Crystal, Symmetry, Case, Functional, Remark, Result, experiment
In2B3As5, "Fmm2, no. 42", at 0.5 GPa, rev-vdW-DF2, -, average volume per atom 19 Å³ per atom, -
calcium titanium oxide, "P4mm, no. 99", -, PBE, without LO-TO splitting, ω_max(Γ) 715 cm^-1, -
WTeO6, "P4mm, no. 99", -, PET-OMat-S (machine-learned potential), doubtful, G_VRH 145.2 GPa; modulus of elasticity (Hill average) 350.5 GPa; C11 453.5 GPa; C12 196.1 GPa; C13 -17.80 GPa; C33 568.3 GPa, -
cobalt monoaluminide, "R-3m, no. 166", spins ferromagnetic, LDA, -, density of states within about 0.4 eV of the Fermi energy 1.027 states/eV per atom; electron spin polarization in an energy window around EF -18.25 %; largest on-site spin moment 0.459 μB, -
Mg3ZnO4, "P4/mmm, no. 123", -2.4% uniaxial strain along [001], GW (G0W0 from PBE), -, calculated bandgap energy 4.6 eV, -
MgBi, P-6m2, -2% biaxial strain in the (0001) plane, PBEsol, -, density of states within about 0.2 eV of the Fermi energy 0.515 states/eV per atom; average vF 10.63 10⁵ m/s; ⟨σ∥⟩ (tension positive) -1.026 GPa, -
TiW, Cmmm, -, LDA (VWN), -, density of states within about 0.2 eV of the Fermi energy 1.416 states/eV per atom; average vF 4.001 10⁵ m/s, -
MoPt, "P4/mmm, no. 123", -, WC, -, density of states within about 0.2 eV of the Fermi energy 0.929 states/eV per atom; average vF 4.372 10⁵ m/s, -
NbTa2ReS8, "P3m1, no. 156", -, optB88-vdW, -, density of states within about 0.4 eV of the Fermi energy 0.639 states/eV per atom, -
GeSi3O8, C2, -1.5% biaxial strain in the (001) plane, SevenNet-0+D3(BJ) (machine-learned potential), -, strain energy Es 1.238 meV/atom; ⟨σ∥⟩ (tension positive) -0.964 GPa, -
TiWCN, R3m, -, r2SCAN, -, average volume per atom 10 Å³ per atom, -
Sn2GeSiO8, "Cmm2, no. 35", -, PBEsol, -, low-frequency dielectric constant 14, -
titania, "Fd-3m, no. 227", -1.5% biaxial strain in the (110) plane, PBEsol, doubtful, direction-averaged hole mass mh (harmonic mean) 1.290 m₀, "unstrained TiO2 (anatase, I41/amd): hole mass 0.8 m_e"
SnZrO3, "R3m, no. 160", +0.5% biaxial strain in the (0001) plane, PBE+D3(BJ)-ATM, -, "min. optical phonon freq. at Γ (imag. as negative) 134.1 cm^-1; relative permittivity εr (electronic contribution, averaged over directions) 5.844; static refractive index n(0) averaged over directions 2.417; Δn (ne − no) -0.115", -
ScNbCS, R3m, -, PET-OMat-S (machine-learned potential), -, average volume per atom 14 Å³ per atom, -
ScIn3O6, "P-3m1, no. 164", "+1.6% uniaxial strain along [11-20], other dimensions held", PBE, -, mean distance to the closest neighbouring atom 2.150 Å; d_min(O–first shell) 2.063 Å; maximum distance from O to its first-shell neighbors 2.300 Å, -
vacancy-ordered double perovskite rubidium hexabromostannate(IV), -, at 4 GPa, PBEsol, without LO-TO splitting, ω_max(Γ) 234 cm^-1, -
WMo2N3, P-3m1, -, MACE-MPA-0 (machine-learned potential), without LO-TO splitting, ω_max(Γ) 643 cm^-1, -
Ta3AlC2, P63/mmc, -0.75% biaxial strain in the (10-10) plane, PBEsol, -, c 19.00 Å; calculated density 12.71 g cm⁻³; mean distance to the closest neighbouring atom 2.282 Å; d_min(Al–first shell) 2.822 Å; maximum distance from Al to its first-shell neighbors 3.080 Å; relative change in the (10-10) interplanar spacing 0.429 %, "unstrained Ta3AlC2 (P63/mmc): a = 3.09, c = 19.135 Å (293 K, diffraction), density 12.2 g/cm³ (theoretical density from lattice parameters)"
TaNbTi2Si4, "Pmmm, no. 47", at 2.5 GPa, LDA, -, density of states within about 0.2 eV of the Fermi energy 0.552 states/eV per atom, -
TaSbCl, "P3m1, no. 156", at 8 GPa, PBE+D3(BJ), -, unit-cell edge length a 3.077 Å; c 7.049 Å; calculated density 9.717 g cm⁻³; mean distance to the closest neighbouring atom 2.637 Å; d_min(Sb–first shell) 2.926 Å; maximum distance from Sb to its first-shell neighbors 3.077 Å, -
CeRhIn5, "P4/mmm, no. 123", -, r2SCAN, -, calculated bandgap energy 0.0 eV, "band gap 0 eV (a metal, no gap)"
GaAlAsSb, Pmm2, -0.75% uniaxial strain along [100], HSE06@PBE, -, calculated minimum vertical band gap 0.939 eV, -
hcp copper, -, +0.75% biaxial strain in the (10-10) plane, SevenNet-l3i5 (machine-learned potential), -, average volume per atom 12 Å³ per atom, unstrained Cu (Fm-3m): volume 11.83 Å³/atom (diffraction)
La6CdInC2, "P4/mmm, no. 123", -, PBEsol, -, average volume per atom 28 Å³ per atom, -
spinel LiTi2O4, Fd-3m, +1.5% biaxial strain in the (001) plane, PBE, -, calculated bandgap energy 0.0 eV, -
CdB2ZrO6, "R-3, no. 148", -, PBE, -, average volume per atom 11 Å³ per atom, -
HfZrP2I2, -, sheet, PBE, -, calculated minimum vertical band gap 0.959 eV, -
GeSiN2O, "Cc, no. 9", -, PBEsol, doubtful, direction-averaged hole mass mh (harmonic mean) 5.001 m₀, -
InGaSe2, -, sheet, r2SCAN, doubtful, conduction band minimum below the vacuum level 4.3 eV, -
FeGa, "Pm-3m, no. 221", -, PBEsol, without LO-TO splitting, ω_max(Γ) 266 cm^-1, -
Ga3AlAs2Sb2, "R3m, no. 160", -, MACE-MPA-0 (machine-learned potential), -, formation enthalpy -0.2 eV per atom, -